DFT results

Within DFT (PBEsol), Nb₄AsP₃ (C2, No. 5) is found to have a ΔH_f of -1.02 eV per atom.

Within PET-OMat-S (machine-learned potential), copper indium oxide (P4mm, No. 99) (at 2 GPa) is found to have a mean atomic volume of 12.6 Å³/atom. Experiment gives CuInO2 (R-3m) at ambient pressure a volume of 13.60 Å³/atom (diffraction).

molybdenum(IV) oxide (I4/m, No. 87) was studied in PET-OMat-S (machine-learned potential), where its relative energy (rutile phase = 0) equals 99.61 meV/atom.

Within PBE+D3, Sn₃S₂Se₄ (P3m1, No. 156) (+1.5% uniaxial strain along [1-100], other dimensions held) is found to have a calculated energy band gap of 0.62 eV.

Within hybrid DFT (HSE06), La₄Ti₃O₁₂ (R-3, No. 148) is found to have a calculated E_g (direct) of 4.474 eV. Experimentally, it has a band gap of 3.9 eV (powder, diffuse reflectance).

Ag₂ZnGeH₈ (P3m1, No. 156) was studied in DFT (LDA), where its DOS within ~0.4 eV of E_F equals 0.113 states/eV per atom.

Within DFT (PBEsol), TaWMo₃N₅ (P3m1, No. 156) is found to have a ΔH_f of -0.65 eV per atom.

ScInGa₂O₆ (R3, No. 146) (-0.5% biaxial strain in the (0001) plane) was studied in PET-OMAD-S (machine-learned potential), where its E(ε) − E(0) equals 0.633 meV/atom and its avg. in-plane stress (+ = tension) equals -1.885 GPa.

Ti₃Cr₃Al₂C₄ (P-3m1, No. 164) was studied in SevenNet-l3i5 (machine-learned potential) (remark: without LO-TO splitting), where its highest optical phonon frequency at Γ equals 664 cm^-1.

Cu₂ZnO₄ (I4₁/a, No. 88) (-1% biaxial strain in the (110) plane) was studied in DFT (r2SCAN), where its calculated E_g (direct) equals 0.564 eV.

YSc₂AlN₄ (I4/mmm, No. 139) was studied in r2SCAN+D3(BJ), where its C13 equals 128.0 GPa, its C33 equals 457.2 GPa, its C44 equals 157.2 GPa, its ν (Hill average) equals 0.212, its longitudinal wave velocity of the polycrystalline aggregate equals 9.251 km s⁻¹ and its shear sound speed (polycrystalline) equals 5.595 km s⁻¹.

Within DFT (PBE), In2Sc3Al3N8 (Pm) is found to have an average of the 4 shortest interatomic distances from the Sc site of 2.114 Å.